Task: estimate the DFT (LDA) result for wurtzite AlN doped with Ge (18.8% of cation sites), charge-compensated by cation vacancies (6.25% of cation sites) (zero stress, one Al₃₆Ge₉N₄₈ special quasirandom structure (SQS), single-domain) (remark: the same calculation in r2SCAN+rVV10 missed its lab check).
Answer: piezoelectric tensor component d33 6.7 pm/V, piezoelectric tensor component d31 -2.9 pm/V, piezoelectric tensor component d15 -3.5 pm/V and d33,f piezo coefficient of a clamped thin film (c-axis direction) 4.99 pm/V

Task: estimate the PBE0-D3(BJ)//ωB97X-D3(BJ) result for the gas-phase dissociative ionization e⁻ + InMe(OH)2 → InMe(OH) + OH⁺ + 2 e⁻ (remark: not checked against measurements).
Answer: thermochemical threshold at 0 K 16.53 eV

Q: What does r2SCAN+rVV10 give for MoOF4 adsorbed on a full inhibitor layer of (dimethylamino)trimethylsilane (bound by SiMe3(NMe2) → SiC5H14N* + ½ H2; 2.0 per nm²), less one molecule per cell, on bare W(110) surface (1.48 nm² supercell)?
A: The nearest-neighbor distance from the molecule's O to surface W is 1.98 angstrom, the nearest-neighbor distance from the molecule's Mo to surface W is 2.65 angstrom, the height of the precursor's Mo relative to the undisturbed layer's topmost non-H atom is -2.8 angstrom and the q_Bader of the adsorbed molecule is -2.01 e.

Q: What does rev-vdW-DF2//r2SCAN+rVV10 give for CF2 adsorbed on bare monoclinic HfO2(-111) (coverage 0.76 per nm², intact) (remark: not checked against measurements; at best metastable, as a reacted form is lower in r2SCAN+rVV10)?
A: The adsorption energy, defined as E(adsorbate/surface) − E(surface) − E(free adsorbate) is -1.75 eV.

Q: What does transition-state theory on ωB97M-V//r2SCAN+rVV10 give for the reaction Ru(tmm)(CO)3 → Ru(tmm)(CO)2* + CO (Ru(tmm)(CO)3 = tricarbonyl(trimethylenemethane)ruthenium) on hydroxylated monoclinic ZrO2(-111), with 4.5 bridging OH per nm² (1.33 nm² cell, gas at 10 Pa) (remark: r2SCAN+rVV10 missed its lab check on sticking probabilities)?
A: The lg(r_net / s⁻¹) per site, competing pathways excluded, T = 150 °C is -9.7, the lg(r_net / s⁻¹) per site, competing pathways excluded, T = 250 °C is -8.0, the lg(r_net / s⁻¹) per site, competing pathways excluded, T = 350 °C is -6.8 and the lg(r_net / s⁻¹) per site, competing pathways excluded, T = 450 °C is -6.0.

Q: What does r2SCAN+rVV10 give for rutile-phase TiO₂ containing 2 Ga in place of Ti and 1 vacant O site per 8 formula units (film orientation: (101), in-plane lattice: clamped to RuO₂, space group: P1, configuration: lowest in energy found) (remark: not checked against measurements; for one orientation of the dopants)?
A: The computed bandgap energy is 2.47 eV.

Q: What does DFT-r2SCAN give for interstitial hydrogen in amorphous indium zinc oxide (In:Zn = 1:3) (charge state -1, H forms a hydroxyl on an O with one Zn (1.95 Å) and two In neighbours (2.21, 2.21 Å), nearest other O 1.33 Å from H) (remark: a learned potential made the glass; this method's wavenumbers just missed their lab check)?
A: The ν_O-H (harmonic) is 1979 cm⁻¹, the r(O–H) is 1.060 angstrom and the Bader charge of H is 0.62 e.

Q: What does optB88-vdW//rev-vdW-DF2 give for the surface reaction SiHCl₃_ads → SiHCl₂_ads + Cl_ads on single-crystal Ir(111) (remark: not checked against measurements)?
A: The energy of reaction with all species adsorbed separately is -1.21 eV.

Q: What does RPBE//rev-vdW-DF2 give for CH₃CH(O)CH₂N(CH₂)CH₂ adsorbed on Ni-terminated δ-Ni₂Si(100) (axes b < a < c) (remark: the same calculation in rev-vdW-DF2 missed its lab check)?
A: The E_form using CH₄, NH₃, H₂O and H₂ gases as references is 6.29 eV.

Task: estimate the DFT-r2SCAN result for a Zn atom (bonded to 4 O at 1.97 to 2.02 Å) in non-crystalline In–Ga–Zn oxide with [In]:[Ga]:[Zn] = 4:1:1 (pristine, quenched model 1) (remark: such values missed their lab check; a learned potential made the glass).
Answer: ⁶⁷Zn quadrupole coupling constant (C_Q) -10.3 MHz and η (EFG) 0.69

Q: What does ωB97M-V without VV10//ωB97X-D3(BJ) give for gaseous GeF2Cl2 (name: dichlorodifluorogermane)?
A: The total dipole moment is 1.32 D.

Q: What does DFT-PBEsol give for the band of the antisymmetric N-H stretch of hydrogen-bonded NH2 bonded to Si (the higher in wavenumber of 2 such; one mode per cell) at the reacting site after the step N-MoF5* + NH3 → N-MoF4(NH2)* + HF (earlier: MoF6 binds at N-H and loses F as HF; one surface proton had also moved) on β-Si₃N₄(0001) with NH₂ and NH coverages of 6.0 and 6.0 nm⁻² (cell area 1.5 nm²) (remark: such values missed their lab check in r2SCAN+rVV10; the product may have lower forms)?
A: The harmonic frequency is 3547 cm⁻¹.

Q: What does r2SCAN on r2SCAN+rVV10 geometries give for an unsupported (101) nanosheet comprising 6 cationic layers of t-HfO₂ (P42/nmc) (Miller indices referred to a 3.6 × 3.6 × 5.2 Å cell, clean surfaces, 1 Ca substituting for Hf and 1 O vacancy per 45 Å² cell, dopants in the central layers) (remark: not checked against measurements; the doped film is only metastable)?
A: The solution energy (taking up rock-salt CaO and giving off monoclinic HfO2) is -0.173 eV per Ca and the size of the change in the vacuum-level discontinuity caused by doping is 0.24 eV.

Q: What does DFT-HSE06 give for Y on Si's site in 4H-SiC in P63mc (4H polytype, charge 0, spin 1/2, on the quasi-cubic site of Si, about Cs symmetry, nucleus: Y with 5 C at 2.20 to 2.91 Å, part of the defect, 2.23 Å from the atom with the most spin) (remark: the isotropic part lacks core polarization)?
A: The ⁸⁹Y principal hyperfine coupling constant (smallest in magnitude) is 4.88 MHz, the intermediate-magnitude principal value of the ⁸⁹Y hyperfine tensor is 7.07 MHz and the largest-magnitude principal value of the ⁸⁹Y hyperfine tensor is -34.3 MHz.

Task: estimate the DFT-r2SCAN result for Rb₂Hg₇ in P3̄m1.
Answer: unit-cell edge length a 7.054 angstrom and c-axis length 6.560 angstrom
Measurements on it find a = 6.843, c = 6.577 Å (Rietveld refinement of powder diffraction data).

Q: What does ωB97M-V/SMD//B3LYP-D4 with 12 explicit outer waters and a learned potential's vibrations give for the aqueous conversion of [Ce(HSO4)(H2O)7]²⁺ (square antiprismatic, doublet, ligand bound by 1 sulfuryl O, protonated at sulfuryl O) to [Ce(HSO4)(H2O)8]²⁺ (capped square antiprismatic, doublet, ligand bound by 1 sulfuryl O, protonated at sulfuryl O) (balanced by liquid water; ligand, in any protonation state: sulfate) (remark: not checked against measurements; unsure by about 10 kJ/mol)?
A: The Gibbs energy change under standard-state conditions at 25 °C is 0.0 kJ mol⁻¹.